Computed values

Calculations on a scandium-for-barium substitution in Ruddlesden-Popper Ba₂O₄Zr (1 out of 10) with optB88-vdW (remark: doubtful: it includes the strain energy of another functional's geometry) yield an energy of substitution of 2.02 eV.
Calculations on a neutral Y vacancy in Y2ScGa9 (P4/mmm) (48-atom cell, from the pure elements) with optPBE-vdW (remark: doubtful: it includes the strain energy of another functional's geometry) yield a formation energy E_f of 2.49 eV.
Calculations on the (111) surface of Ti6CSb2 (Fm-3m) (14.3 Å film) with r2SCAN+D3(BJ)+SOC yield a work function Φ of 4.02 eV.
Calculations on V7Ge (I4/mmm) with PET-MAD-S 1.6 (machine-learned potential) yield a wavenumber of the lowest-lying optical phonon at the Brillouin zone centre (negative if imaginary) of 137.0 cm-1.
Calculations on a (001) slab of tetragonal BiZr (P4/nmm, no. 129) (slab thickness = 12.6 Å) with DFT-PBEsol yield an average DOS within approximately ±0.2 eV of the Fermi level of 0.634 states/eV per atom.
Calculations on orthorhombic Cu₂SSe₂Sn (Cmc2₁, no. 36) with DFT-r2SCAN yield an a of 11.88 Å, a cell length b of 6.839 Å, a c of 6.547 Å, a theoretical density of 5.442 g cm⁻³, a mean nearest-neighbor separation of 2.363 Å and a smallest interatomic separation of 2.273 Å.
Calculations on a strontium-for-potassium substitution in monoclinic AuKS₃ (C2/c, no. 15) (1 out of 6) with DFT-r2SCAN yield an a of 6.559 Å, a cell length b of 11.56 Å, a c of 7.222 Å, an average nearest-neighbor distance at the 5-coordinate dopant site of 3.027 Å and a volumetric strain based on volume per atom of -0.436 %.
Calculations on orthorhombic Bi₂Co₂ScTa (Pmn2₁, no. 31) with SevenNet-0 (machine-learned potential) yield a volume of 19.6 A^3/atom.
As measured, In0.5Ga0.5N (alloy, wurtzite, P63mc) has a band gap of 1.75 eV (film, 295 K, optical absorption). Calculations on a neutral indium-on-gallium antisite (site 1 of 2) in monoclinic GaInN₂ (Cc, no. 9) (32-site supercell) with r2SCAN+D3(BJ)-ATM yield a calculated width of the largest electronic gap close to EF of 0.856 eV and a calculated occupied-unoccupied gap of 0.856 eV.
Calculations on the (001) surface of Zr3CoGe2 (Pnma) (10.4 Å film) with DFT-HSE06 yield a calculated band gap Eg of 0.00 eV.
Calculations on a (10-10)-oriented slab of BiCa (with a thickness of about 13 Å) with rev-vdW-DF2 yield a work function Φ of 3.00 eV.
In the lab, GaSb (zincblende, F-43m) shows a formation enthalpy of -43.9 kJ/mol (300 K). Calculations on rhombohedral gallium(III) antimonide (R-3m, no. 166) with DFT (LDA) (remark: doubtful: it includes the strain energy of another functional's geometry) yield a formation enthalpy of -0.05 eV per atom.